Relaxed structures from a DFT study of interstitial As in ZnO (P63mc)

They can include metastable forms, forms that only their symmetry keeps from distorting, and reference structures, such as a clean host or a free molecule. Many lattices were held, and may come from another functional.

A supercell with the defect (1 As, 36 O and 36 Zn atoms, charge +3), relaxed in r2SCAN:
73
Lattice="9.7223 0 0 4.8612 8.4198 0 0 0 10.4402" pbc="T T T"
Zn 4.864 4.656 0.026
Zn 9.725 7.493 0.024
Zn 8.08 4.692 0.093
Zn 11.371 4.693 0.093
Zn 1.739 0.904 1.74
Zn 7.975 0.904 1.74
O 3.31 1.927 1.906
O 6.406 1.926 1.906
O 6.475 7.417 1.904
O 12.964 7.417 1.904
O 4.858 4.664 1.993
O 9.719 7.507 1.992
O 8.108 4.674 2.052
O 11.329 4.675 2.052
O 9.719 1.823 2.395
Zn 4.857 0.94 2.623
Zn 3.236 3.75 2.629
Zn 6.478 3.749 2.629
Zn 4.857 6.491 2.629
Zn 8.104 6.568 2.607
Zn 11.332 6.568 2.607
Zn 9.718 3.829 2.731
As 9.722 0.559 3.755
O 4.863 0.969 4.597
O 3.211 3.72 4.595
O 6.515 3.719 4.595
O 8.08 6.619 4.583
O 11.369 6.619 4.584
O 9.725 3.84 4.704
O 4.863 6.486 4.675
O 1.345 1.038 4.865
O 8.382 1.038 4.865
Zn 3.239 1.883 5.215
Zn 6.489 1.883 5.215
Zn 4.864 4.584 5.215
Zn 8.06 4.758 5.219
Zn 11.391 4.759 5.22
Zn 9.725 7.503 5.199
Zn 6.5 7.356 5.379
Zn 12.951 7.356 5.379
Zn 9.725 2.33 5.846
O 3.203 1.851 7.193
O 6.513 1.85 7.193
O 4.858 4.617 7.179
O 8.095 4.68 7.193
O 11.343 4.681 7.193
O 9.719 7.469 7.162
O 6.478 7.465 7.308
O 12.96 7.465 7.308
Zn 4.857 0.915 7.739
O 9.719 1.901 7.702
Zn 3.227 3.74 7.812
Zn 6.487 3.74 7.812
Zn 4.857 6.452 7.814
Zn 1.707 0.869 7.934
Zn 8.008 0.87 7.934
Zn 8.141 6.536 7.853
Zn 11.295 6.536 7.853
Zn 9.718 3.99 7.987
O 4.863 0.896 9.716
O 3.228 3.792 9.785
O 6.499 3.792 9.785
O 4.863 6.49 9.768
O 8.155 6.516 9.809
O 11.293 6.517 9.809
Zn 9.726 1.92 9.934
O 9.725 3.809 9.931
O 1.658 0.912 10.028
O 8.069 0.912 10.028
Zn 3.385 1.963 10.335
Zn 6.343 1.963 10.334
Zn 6.493 7.309 10.346
Zn 12.957 7.309 10.347

A supercell with the defect (1 As, 96 O and 96 Zn atoms, charge +3), relaxed in r2SCAN:
193
Lattice="12.9631 0 0 6.4815 11.2264 0 0 0 15.6603" pbc="T T T"
Zn 6.482 1.874 0.011
Zn 4.883 4.699 0.008
Zn 8.081 4.699 0.008
Zn 11.341 4.698 0.016
Zn 14.587 4.698 0.015
Zn 6.482 7.426 0.002
Zn 9.739 7.454 0.006
Zn 12.964 7.49 0.007
Zn 16.19 7.455 0.006
Zn 11.364 10.275 0
Zn 14.565 10.274 0.001
Zn 1.743 0.911 1.681
Zn 11.219 0.912 1.681
O 3.312 1.933 1.891
O 9.649 1.933 1.892
O 8.104 10.222 1.862
O 17.821 10.223 1.862
O 6.481 1.871 1.984
O 4.861 4.678 1.984
O 8.1 4.678 1.984
O 11.354 4.674 1.995
O 14.57 4.674 1.994
O 6.481 7.461 1.983
O 9.717 7.484 1.985
O 12.962 7.495 1.988
O 16.208 7.484 1.985
O 11.333 10.3 1.979
O 14.592 10.3 1.979
O 12.963 1.824 2.356
Zn 4.869 0.935 2.607
Zn 8.093 0.935 2.607
Zn 6.481 3.743 2.607
Zn 3.239 3.768 2.616
Zn 9.721 3.768 2.617
Zn 4.853 6.539 2.619
Zn 8.109 6.539 2.619
Zn 11.342 6.567 2.606
Zn 14.582 6.567 2.605
Zn 6.481 9.291 2.601
Zn 9.728 9.352 2.6
Zn 12.962 9.366 2.603
Zn 16.197 9.352 2.6
Zn 12.962 3.848 2.701
As 12.962 0.532 3.705
O 4.814 0.951 4.583
O 8.149 0.951 4.583
O 3.203 3.741 4.593
O 6.482 3.729 4.586
O 9.76 3.741 4.593
O 4.851 6.534 4.596
O 8.113 6.534 4.596
O 11.336 6.603 4.584
O 14.591 6.603 4.584
O 9.695 9.396 4.582
O 12.963 9.397 4.583
O 16.232 9.396 4.582
O 12.963 3.88 4.665
O 6.482 9.302 4.658
O 1.35 1.018 4.792
O 11.612 1.017 4.793
Zn 3.246 1.905 5.237
Zn 6.482 1.858 5.205
Zn 9.718 1.905 5.237
Zn 4.86 4.659 5.213
Zn 8.104 4.658 5.214
Zn 9.712 7.504 5.218
Zn 12.964 7.525 5.213
Zn 16.215 7.504 5.218
Zn 11.341 10.303 5.224
Zn 14.586 10.303 5.224
Zn 11.296 4.78 5.276
Zn 14.631 4.78 5.275
Zn 6.482 7.403 5.256
Zn 8.126 10.147 5.402
Zn 17.801 10.146 5.402
Zn 12.963 2.336 5.742
O 3.195 1.852 7.197
O 6.48 1.856 7.179
O 9.766 1.852 7.198
O 4.845 4.657 7.187
O 8.115 4.657 7.187
O 11.353 4.68 7.248
O 14.571 4.679 7.247
O 6.481 7.475 7.227
O 9.713 7.498 7.192
O 12.962 7.494 7.186
O 16.211 7.497 7.191
O 11.328 10.296 7.195
O 14.596 10.295 7.195
O 8.091 10.296 7.317
O 17.833 10.296 7.317
O 12.961 1.928 7.559
Zn 4.854 0.941 7.823
Zn 8.106 0.941 7.823
Zn 6.48 3.734 7.803
Zn 4.849 6.526 7.823
Zn 8.112 6.526 7.824
Zn 11.339 6.581 7.832
Zn 14.584 6.58 7.831
Zn 12.962 9.366 7.811
Zn 3.238 3.731 7.851
Zn 9.722 3.731 7.851
Zn 6.48 9.311 7.929
Zn 9.748 9.341 7.882
Zn 16.174 9.34 7.881
Zn 1.647 0.923 7.989
Zn 11.312 0.923 7.989
Zn 12.961 3.874 8.056
O 4.852 0.941 9.8
O 8.112 0.941 9.8
O 3.243 3.732 9.825
O 6.482 3.74 9.776
O 9.72 3.732 9.825
O 4.853 6.538 9.795
O 8.111 6.538 9.795
O 11.347 6.558 9.802
O 14.58 6.558 9.802
O 9.725 9.351 9.846
O 12.963 9.354 9.785
O 16.202 9.351 9.846
O 6.482 9.344 9.895
O 1.621 0.936 9.967
O 11.343 0.936 9.967
O 12.963 3.755 10.003
Zn 6.482 1.878 10.402
Zn 4.877 4.673 10.424
Zn 8.086 4.673 10.425
Zn 6.482 7.436 10.427
Zn 9.72 7.468 10.438
Zn 12.964 7.493 10.438
Zn 16.208 7.468 10.438
Zn 11.36 10.293 10.419
Zn 14.567 10.293 10.419
Zn 3.273 1.885 10.489
Zn 9.691 1.885 10.489
Zn 11.297 4.716 10.465
Zn 14.629 4.717 10.465
Zn 8.116 10.262 10.492
Zn 17.811 10.261 10.491
Zn 12.963 1.873 10.562
O 6.481 1.886 12.381
O 4.877 4.675 12.401
O 8.085 4.675 12.402
O 11.318 4.701 12.436
O 14.606 4.7 12.436
O 6.481 7.438 12.401
O 9.72 7.458 12.412
O 12.963 7.479 12.415
O 16.206 7.458 12.411
O 11.359 10.285 12.395
O 14.566 10.285 12.395
O 3.262 1.881 12.486
O 9.699 1.881 12.486
O 8.119 10.265 12.489
O 17.806 10.265 12.489
O 12.962 1.849 12.674
Zn 1.704 0.887 13.032
Zn 4.909 0.912 13.011
Zn 8.052 0.912 13.011
Zn 11.258 0.888 13.032
Zn 6.481 3.74 13.044
Zn 3.262 3.783 13.031
Zn 9.699 3.783 13.031
Zn 12.962 3.849 12.989
Zn 4.859 6.533 13.045
Zn 8.104 6.533 13.045
Zn 6.48 9.29 12.979
Zn 9.778 9.313 13.012
Zn 12.963 9.342 13.046
Zn 16.147 9.313 13.013
Zn 11.345 6.57 13.066
Zn 14.58 6.57 13.065
O 4.909 0.901 14.992
O 8.055 0.901 14.993
Zn 12.964 1.901 15.045
O 6.482 3.735 15.031
O 3.244 3.806 15.011
O 9.721 3.807 15.011
O 12.964 3.789 15.019
O 11.358 6.547 15.04
O 14.57 6.547 15.04
O 4.853 6.551 15.026
O 8.112 6.551 15.026
O 6.483 9.28 14.962
O 9.789 9.31 14.991
O 12.964 9.344 15.022
O 16.14 9.311 14.992
O 1.661 0.916 15.204
O 11.304 0.916 15.204
Zn 3.416 1.972 15.526
Zn 9.549 1.972 15.526
Zn 8.125 10.105 15.511
Zn 17.804 10.105 15.512

A supercell with the defect (1 As, 36 O and 36 Zn atoms, charge +3), relaxed in HSE06 with r2SCAN's correction to the forces for the k-mesh:
73
Lattice="9.7644 0 0 4.8822 8.4562 0 0 0 10.4873" pbc="T T T"
Zn 4.885 4.681 0.025
Zn 9.766 7.523 0.022
Zn 8.12 4.71 0.09
Zn 11.415 4.71 0.09
Zn 1.743 0.915 1.745
Zn 8.011 0.915 1.743
O 3.32 1.933 1.915
O 6.437 1.934 1.914
O 6.508 7.46 1.915
O 13.015 7.461 1.914
O 4.879 4.691 2.004
O 9.761 7.537 2.002
O 8.148 4.691 2.06
O 11.376 4.692 2.06
O 9.761 1.81 2.435
Zn 4.878 0.943 2.628
Zn 3.251 3.768 2.637
Zn 6.506 3.768 2.637
Zn 4.878 6.528 2.633
Zn 8.14 6.595 2.621
Zn 11.382 6.596 2.621
Zn 9.761 3.842 2.751
As 9.763 0.549 3.775
O 4.884 0.968 4.616
O 3.228 3.737 4.616
O 6.539 3.737 4.616
O 8.115 6.64 4.61
O 11.417 6.64 4.61
O 9.767 3.851 4.734
O 4.883 6.522 4.697
O 1.342 1.026 4.871
O 8.426 1.028 4.872
Zn 3.263 1.898 5.242
Zn 6.505 1.899 5.242
Zn 4.884 4.615 5.239
Zn 8.096 4.771 5.247
Zn 11.438 4.772 5.248
Zn 9.767 7.532 5.228
Zn 6.529 7.381 5.406
Zn 13.004 7.382 5.406
Zn 9.769 2.315 5.849
O 3.22 1.861 7.226
O 6.539 1.861 7.226
O 4.88 4.645 7.213
O 8.131 4.702 7.229
O 11.394 4.703 7.23
O 9.762 7.502 7.201
O 6.509 7.498 7.341
O 13.016 7.498 7.341
O 9.762 1.91 7.718
Zn 4.879 0.918 7.784
Zn 3.245 3.761 7.851
Zn 6.514 3.761 7.851
Zn 4.88 6.487 7.86
Zn 8.176 6.565 7.891
Zn 11.347 6.565 7.891
Zn 1.717 0.875 7.958
Zn 8.042 0.875 7.957
Zn 9.762 4.003 8.013
O 4.883 0.907 9.768
O 3.245 3.806 9.833
O 6.524 3.807 9.833
O 4.884 6.525 9.82
Zn 9.766 1.928 9.945
O 8.185 6.545 9.856
O 11.346 6.545 9.856
O 9.767 3.822 9.963
O 1.659 0.922 10.071
O 8.106 0.922 10.07
Zn 3.394 1.972 10.386
Zn 6.373 1.973 10.385
Zn 6.522 7.346 10.4
Zn 13.011 7.347 10.399

A supercell with the defect (1 As, 36 O and 36 Zn atoms, charge +3), relaxed in PBEsol with r2SCAN's correction to the forces for the k-mesh:
73
Lattice="9.708 0 0 4.854 8.4074 0 0 0 10.449" pbc="T T T"
Zn 4.858 4.649 0.023
Zn 9.712 7.483 0.03
Zn 8.072 4.683 0.092
Zn 11.354 4.683 0.092
Zn 1.728 0.919 1.743
Zn 7.966 0.921 1.742
O 3.307 1.927 1.904
O 6.389 1.929 1.903
O 6.461 7.417 1.92
O 12.947 7.419 1.919
O 4.849 4.655 1.99
O 11.311 4.67 2.05
O 9.704 7.493 1.995
O 8.096 4.669 2.05
O 9.702 1.827 2.375
Zn 4.848 0.936 2.624
Zn 3.228 3.745 2.631
Zn 6.469 3.746 2.631
Zn 4.848 6.473 2.624
Zn 8.091 6.559 2.614
Zn 11.316 6.56 2.615
Zn 9.703 3.822 2.734
As 9.705 0.525 3.747
O 4.856 0.963 4.595
O 3.21 3.719 4.595
O 6.502 3.719 4.595
O 8.07 6.603 4.589
O 11.352 6.604 4.589
O 9.711 3.822 4.706
O 4.856 6.5 4.667
O 1.36 1.016 4.874
O 8.353 1.017 4.877
Zn 3.237 1.882 5.216
Zn 6.477 1.883 5.217
Zn 4.857 4.594 5.217
Zn 8.052 4.746 5.229
Zn 11.372 4.747 5.229
Zn 9.712 7.49 5.209
Zn 6.501 7.353 5.396
Zn 12.922 7.354 5.397
Zn 9.715 2.301 5.836
O 3.202 1.849 7.194
O 6.498 1.85 7.195
O 4.85 4.618 7.178
O 8.081 4.672 7.199
O 11.329 4.672 7.199
O 9.706 7.455 7.17
O 6.472 7.449 7.323
O 12.939 7.451 7.324
Zn 4.849 0.912 7.747
O 9.705 1.891 7.699
Zn 3.226 3.734 7.816
Zn 6.474 3.735 7.817
Zn 4.85 6.446 7.833
Zn 1.709 0.869 7.939
Zn 7.991 0.871 7.938
Zn 8.133 6.521 7.867
Zn 11.277 6.522 7.867
Zn 9.704 3.969 7.981
O 4.856 0.892 9.722
O 3.225 3.789 9.788
O 6.489 3.791 9.788
O 4.857 6.486 9.787
O 8.144 6.507 9.823
O 11.279 6.508 9.823
Zn 9.711 1.914 9.942
O 9.712 3.803 9.929
O 1.658 0.911 10.031
O 8.053 0.913 10.029
Zn 3.382 1.963 10.344
Zn 6.331 1.964 10.342
Zn 6.488 7.304 10.366
Zn 12.937 7.306 10.365
